Calculated properties

Calculations on YCo₉Si₄ in #140 with r²SCAN yield a magnetic moment of 0.72 μB per atom. In the lab, YCo9Si4 (I4/mcm) shows a net moment of 0.114 μB/atom (roughly, at 2 K, from an Arrott plot of magnetisation, on a polycrystal). Calculations on Ti4N in Cmmm with r²SCAN yield a magnetic moment of 0.00 μB per atom. With r2SCAN+rVV10, we obtain for AsF5 in P63/mmc a magnetic moment of 0.00 μB per atom. Calculations on RhZn₅ in #71 with r²SCAN yield a magnetic moment of 0.00 μB per atom.